According to PBE, ScHfZr2 (P-6m2) has a formation energy of -0.01 eV per atom.
According to r2SCAN, sodium neodymium titanium oxide (NaNdTi₂O₆) (No. 26) (remark: 4f levels left out) has a computed band gap of 3.04 eV.
At the r2SCAN level, barium silver gold antimonide (BaAgAuSb₂) (No. 129) shows a density of 8.39 g/cm³, a cohesive energy of 3.28 eV/atom and a states at Fermi level of 0.379 per eV per atom.
According to r2SCAN+rVV10, KZn2Sb2 (I4/mmm) has a net magnetic moment of 0.00 μB per atom.
According to r2SCAN+rVV10, LiGaGeS₄ (No. 82) has a formation energy of -0.85 eV per atom.
According to PBEsol, LiCuSn (F-43m) has a volume of 18.0 Å³ per atom.
At the r2SCAN level, Na2CaSbH (P4/mmm) shows a mean electron effective mass of 0.47 electron masses.
Measurements on BaSbO3 (breathing-distorted cubic perovskite, Fm-3m) find a smallest direct gap of 2.54 eV (powder, 300 K, diffuse reflectance spectroscopy). According to HSE06, BaSbO₃ (No. 148) has a computed band gap of 1.54 eV.
According to HSE06, mercury tantalum tungsten sulfide (HgTaWS₄) (No. 38) has a volume of 27.1 Å³ per atom.
At the r2SCAN level, Mg₅Ti₂Si₂C (No. 164) shows a width of the hyperbolic range of photon energy of 0.00 eV, a chroma C* of 1, a lightness L* of 87, a redness a* of 0.00, a yellowness b* of 1 and a least plasma energy over polarisations of 2.40 eV.
According to r2SCAN, lanthanum cobalt hydride (LaCoH₃) (No. 221) has a net magnetic moment of 0.00 μB per atom.
At the r2SCAN+D4 level, SiHI (No. 11) shows a formation energy of -0.13 eV per atom.
At the r2SCAN level, PtSbS (No. 198) shows a volume of 20.3 Å³ per atom.
Experimentally, CaFeO2 (P4/mmm) has a volume of 12.69 Å³/atom (diffraction). At the r2SCAN level, distorted infinite-layer CaFeO₂ shows a volume of 12.5 Å³ per atom.
According to LDA, MoB3 (R-3m) has a depth of absorption at 30.4 nm by TDDFT of 12.9 nm, a depth of absorption at 58.4 nm by TDDFT of 6.5 nm, a reflectance at 30.4 nm by TDDFT of 1.49 % and a reflectance at 58.4 nm by TDDFT of 36.5 %.
At the r2SCAN+rVV10 level, zinc fluoride (Zn₃F₇) (No. 65) shows a density of 4.23 g/cm³, an energy above competing phases of 67 meV/atom, a cohesive energy of 3.42 eV/atom and a states at Fermi level of 0.31 per eV per atom.
At the r2SCAN level, Li2ZnAl (F-43m) shows a density of 3.00 g/cm³, an energy above competing phases of -9 meV/atom, a cohesive energy of 2.29 eV/atom and a states at Fermi level of 0.23 per eV per atom.
At the HSE06 level, lithium zinc antimonide (Li₄ZnSb₂) (No. 160) shows a computed least direct gap of 0.94 eV.
At the r2SCAN+rVV10 level, Ba2ZnH2 (I4/mmm) shows a volume of 26.4 Å³ per atom.
At the r2SCAN level, scandium ruthenium silicide (ScRu₂Si₂) (No. 139) shows a formation energy of -0.85 eV per atom.
According to r2SCAN+rVV10, yttrium aluminum silicide (YAlSi) (No. 187) has a formation energy of -0.67 eV per atom.
At the r2SCAN+rVV10 level, cesium tin sulfide (Cs₂SnS₃) (No. 63) (remark: without LO-TO splitting) shows a highest zone-center phonon frequency of 373 cm⁻¹.
According to HSE06, thallium mercury tin sulfide (Tl₂HgSnS₄) (No. 121) has a formation energy of -0.38 eV per atom.
At the r2SCAN+rVV10 level, CaScSbTe (No. 123) shows a volume of 28.2 Å³ per atom.
At the HSE06 level, LiCdSb (F-43m) shows a computed least direct gap of 1.05 eV and a computed band gap with spin-orbit coupling of 0.82 eV.
According to optB86b-vdW, SiBr2 (Pnma) has a formation energy of -0.60 eV per atom.
At the r2SCAN+rVV10 level, H₂₀Si₁₇O₇F₁₄ (No. 1) shows a density of 1.73 g/cm³, an energy above competing phases of 28 meV/atom and a cohesive energy of 4.33 eV/atom.
At the r2SCAN level, iridium sulfide (Ir₃S₈) (No. 148) shows a volume of 16.7 Å³ per atom.
As measured, MnS (amorphous) has a formation enthalpy of -51.1 kcal/mol, or -1.11 eV/atom (298 K, precipitated, pink). At the HSE06 level, MnS (P63mc) shows a formation energy of -1.21 eV per atom.
According to HSE06, mercury beryllium sulfide (HgBe₂S₃) (No. 36) has a formation energy of -0.84 eV per atom.
At the HSE06 level, cesium potassium hafnium chloride (CsKHfCl₆) (No. 215) shows a computed least direct gap of 5.50 eV.
When ZnIn2S4 (P63mc) is measured, the band gap is 2.46 eV (powder, diffuse reflectance). According to HSE06, cubic ZnIn₂S₄ (No. 227) has a computed least direct gap of 2.56 eV.